According to perturbation theory (r²SCAN), HfSn2Se4 in Pbam (temperature: 900, bands: hse06, carriers: electrons, doping: 19) has an AMSET input high-frequency relative permittivity of 9.1.

At the r2SCAN level, Sc2NSe in P63/mmc shows an rms Fermi velocity of 3.93 10⁵ m/s, an ωp (E ∥ a) of 4.24 eV, an ωp,b of 4.24 eV and an intraband plasma frequency for c-axis polarisation of 1.03 eV.

At the HSE06 level, eulytine (bismuth orthosilicate) shows a calculated VBM–CBM gap of 5.33 eV. Experimentally, it has an optical gap of 4.35 eV (single crystal, transmission cut-off wavelength).

According to r2SCAN, KNaAl2Te4 in P4/mcc has a cell volume per atom of 31.0 A^3/atom.

According to r2SCAN, Mg2ZnO3 in P-3m1 (temperature: 300) has a lattice thermal conductivity along the most conductive direction at 300 K (BTE, r2SCAN) of 14.27 W/mK, an average lattice thermal conductivity κL at 300 K without isotope scattering (Boltzmann transport equation, r2SCAN) of 12.92 W/mK, a τ_4ph⁻¹/τ_tot⁻¹ for heat-carrying modes (r2SCAN-BTE, T = 300 K) of 9.7 %, a κ-weighted median phonon MFP (r2SCAN, BTE, 300 K) of 12.5 nm, a phononic thermal conductivity κph parallel to the crystallographic a axis at 300 K from the BTE at the r2SCAN level of 14.27 W/mK and a lattice thermal conductivity along the b axis at 300 K (BTE, r2SCAN) of 14.27 W/mK.

According to r2SCAN, Be7Cu5Ni in R3m has a calculated VBM–CBM gap of 0.00 eV.

According to r2SCAN, the (10-17) Fe3ReV6 surface in R-3m has a γ_surf of 2.85 J/m².

According to r2SCAN, VTbB4 in Cmmm has a ΔEf of -0.77 eV per atom.

At the r2SCAN level, Pd6ZrSc in I4mm shows a cell volume per atom of 15.9 A^3/atom.

At the r2SCAN level, IrCoFe2 in P4/mmm shows a compression modulus of 219 GPa.

According to r2SCAN, the (010) ordered ZnI0.5Br2.5 surface in C2 has a γ_surf of 0.17 J/m².

According to PBEsol, ordered Sc0.25Al0.75N in Pmn21 has an e33,max of 2.23 C/m², a d33,max of 15.8 pC/N, a maximum longitudinal piezoelectric voltage coefficient of 101.7 mV m/N, a largest shear component of the piezoelectric tensor dij of 17.7 pC/N, a hydrostatic piezoelectric charge coefficient of 3.5 pC/N and a highest piezoelectric coupling k² for thickness-longitudinal vibration of 15.6 %.

According to r²SCAN+rVV10, the (010) surface of Sr2AuTe in Cmcm has a γ_surf of 0.39 J/m².

According to r2SCAN, Ga8Co5 in P4/mmm has a ΔEf of -0.20 eV per atom.

At the r²SCAN+rVV10 level, the (11-23) CuRbSe surface in P63/mmc shows a γ_surf of 0.44 J/m².

At the r²SCAN+U level, ScFeBi2O6 in Pc shows a calculated Eg^dir of 2.78 eV and a calculated band gap in the presence of spin-orbit coupling of 2.67 eV.

According to r2SCAN, ordered Ta0.25Nb0.75C in Cmmm has a compression modulus of 319 GPa.

At the r²SCAN+rVV10 level, NiWNa6As4 in I222 shows a ΔEf of -0.42 eV per atom.

According to r2SCAN, WNbO2Cl4 in Cm has a polarization contrast in reflectance at 633 nm of 12 points.

According to G₀W₀@r²SCAN, WSnZnBaO6 in R3m has a calculated minimum direct G0W0 band gap without excitonic effects of 4.32 eV.

At the r²SCAN+U level, SmMoO3 in Pnma shows a modulus of rigidity (G) of 72 GPa and a Young modulus of 191 GPa.

According to r2SCAN, LiGaGe2N4 in Pc has a phononic thermal conductivity κph parallel to the crystallographic a axis at 300 K from the BTE at the r2SCAN level of 62.78 W/mK, a lattice thermal conductivity along the b axis at 300 K (BTE, r2SCAN) of 61.65 W/mK, a phonon thermal conductivity along the c axis at 300 K from r2SCAN Boltzmann transport calculations of 69.18 W/mK, a κ-weighted median phonon MFP (r2SCAN, BTE, 300 K) of 305.5 nm, an average lattice thermal conductivity κL at 300 K without isotope scattering (Boltzmann transport equation, r2SCAN) of 71.40 W/mK and a τ_4ph⁻¹/τ_tot⁻¹ for heat-carrying modes (r2SCAN-BTE, T = 300 K) of 1.9 %.

According to HSEsol, Zn2CuTe2I in P3m1 has a calculated VBM–CBM gap of 2.20 eV.

At the r2SCAN level, Ce4SrBa2RaAs8 in C2/m shows a calculated VBM–CBM gap of 0.62 eV.

At the r2SCAN level, NH4AlGeO4 in Cc shows a modulus of rigidity (G) of 35 GPa and a Young modulus of 88 GPa.

At the r2SCAN level, AlGaAg2Te4 in I-42m shows a cell volume per atom of 30.7 A^3/atom.

At the r2SCAN level, RhNi6LiH10 in Cmmm shows a theoretical density of 6.41 g/cm^3, an E_compound − E_competing phases of 81 meV atom⁻¹, a cohesive energy (E_coh) of 3.27 eV per atom and a N(EF) of 0.33 per eV per atom.

At the r2SCAN level, MgCaNaSbTe in P3m1 shows a calculated Eg^dir of 2.35 eV.

At the r2SCAN level, Bi3Sr in C2/m shows a ΔEf of -0.49 eV per atom.

According to r²SCAN+rVV10, B2 CuLu has a hyperbolic bandwidth of 0.00 eV, a CIELAB chroma of 20, a L* colour parameter of 75, an a* (redness/greenness) of 14, a CIELAB b* of 15 and a smallest principal value of ħω_p of 5.75 eV.

At the rev-vdW-DF2 level, MoTiS4 in P-3m1 shows a ΔEf of -1.15 eV per atom.

At the r2SCAN level, palladium chloride in Pnnm shows a calculated VBM–CBM gap of 1.03 eV.